DFT results

According to r²SCAN+U with 0 eV on Fe, mullite-type Fe4Bi2O9(100) (on: cation, u: Fe 0) (remark: with the H2O split) has a H2O adsorption energy at a metal or metalloid cation site of -1.06 eV and an E_ads(H2O) − E_ads(NH3) on a metal or metalloid ion of -0.34 eV. At the r²SCAN+rVV10 level, B1 SrO shows a cell volume per atom of 17.0 Å3/atom. Measurements on it find a volume of 17.18 Å³/atom (diffraction). At the PBEsol level, ZrHfN2(10-17) (R-3m, No. 166) shows an E_vac − E_F of 2.81 eV. According to r2SCAN, a Se(i) center in Hf3ScN4 (Pm-3m, No. 221) has a net cell magnetic moment change ΔM for one added Se atom of 0.00 Bohr magnetons. At the DD-r²SCANH with spin-orbit coupling level, In2CaP2 (P63/mmc, No. 194) shows an energy by which the lowest direct gap exceeds the band gap with the DD-r2SCANH functional of 0.22 eV. According to a hybrid's calculation of manganese's light (HSE06 ΔSCF on r²SCAN+U's structure, scaled to measurement), ZnMg2O3 (P-3m1, No. 164) has a Mn²⁺ emission energy of 1.747 eV. At the r2SCAN level, Al3O3N(10-10) (R-3m, No. 166) shows a valence band maximum below the vacuum level of 6.27 eV. At the r2SCAN level, Au3Ba6Sb(031) (Amm2, No. 38) shows a surface energy σ of 0.41 J/m². According to r²SCAN+rVV10, stannite SnBeCu2S4 has a calculated energy band gap of 0.35 eV. At the r²SCAN+U+rVV10 level, NiSnB2O6 (R-3, No. 148) (remark: the magnetic order is undecided) shows a maximum local moment m_max of 1.74 Bohr magnetons, a magnetisation μ_0M of 0.25 T and an energy of the lowest non-ferromagnetic order relative to the ferromagnetic state of 0.0 meV per magnetic atom. According to the study of a defect in HSE06 (with r²SCAN+rVV10's lattice and size correction), interstitial Cl in InSiAs (Imm2) has a donor level below the CBM (HSE06) of 0.11 eV, a HSE06 defect acceptor level above the VBM of 1.06 eV and a depth of the deepest CTL from the closest band edge (HSE06 hybrid functional) of 0.11 eV. According to HSE06, HgMgSe2 (I-42d, No. 122) has a calculated min. direct gap of 1.69 eV.